Simulation summary

DFT (PBE) gives a substitutional aluminum impurity at the tin site in CFTS in Fmm2 (1-in-4 replacement) (remark: doubtful) a net spin moment of the cell of 0.243 μB and a largest spin moment on one atom of 3.280 μB.

rev-vdW-DF2 predicts that a substitutional hafnium impurity at the titanium site in A15 AuTi₃ (8.33% Hf substitution) has a density of states within about 0.4 eV of the Fermi level of 1.095 states/eV per atom.

MACE-MPA-0 (machine-learned potential) predicts that NiRuSi₄ in P4/mmm (remark: doubtful: it relaxed to a cell whose proportions differ from the given one's by over 8%) has a lowest optical phonon at the zone centre (negative if imaginary) of 93.09 cm⁻¹.

r2SCAN+D3(BJ) gives ZrHf₂SSe₅ in Cm an energy of formation of -1.62 eV/atom.

DFT (PBE) predicts that cubic gallium arsenide has a shear modulus (Hill average) of 40.30 GPa, a Young's modulus (Hill average) of 99.10 GPa, an elastic constant C11 of 99.14 GPa, an elastic constant C12 of 42.06 GPa, an elastic constant C44 of 50.78 GPa and a Poisson's ratio (Hill average) of 0.230. In the lab, it shows a shear modulus of 46.6 GPa, a Young's modulus of 120 GPa (zincblende), a C11 of 118.8 GPa (single crystal, 293 K, ultrasonic), a C12 of 53 GPa, a C44 of 59 GPa (zincblende) and a Poisson's ratio of 0.29 (sphalerite).

PET-MAD-S 1.6 (machine-learned potential) predicts that a neutral niobium monovacancy in Cu₂Nb in Fd-3m (24-atom cell, Cu-rich growth conditions) has a defect formation energy of 2.46 eV.

SCAN gives the (100) alpha-cristobalite silica surface in P4₁2₁2 (thickness t = 10.0 Å) an electron affinity of 5.11 eV. In experiments on SiO2 (phase not stated), the electron affinity is 0.9 eV.

DFT-LDA gives CsRbScTlCl6 in F-43m a calculated band gap of 3.01 eV.